Crystal; Symmetry; System; Theory; Remark; Result; measured
In2SnSe; #25; -; BEEF-vdW; doubtful: it includes the strain energy of another functional's geometry; total energy with respect to the I-42d-ordered phase 31.82 meV/atom; -
C10H18Br2N4S2Sn; #2; at 3 GPa; r²SCAN+D3(BJ)-ATM; -; average volume per atom 9.6 Å³ per atom; C10H18Br2N4S2Sn (P-1) at ambient pressure: volume 11.75 Å³/atom (293 K, diffraction)
In3S4; #227; +2% biaxial strain in the (001) plane; HSE06; -; computed band gap 0.00 eV; -
PdAuIn; Imma; -; PET-OMat-S (machine-learned potential); -; lowest optical phonon frequency at Γ (imaginary shown as negative) 27.51 cm⁻¹; -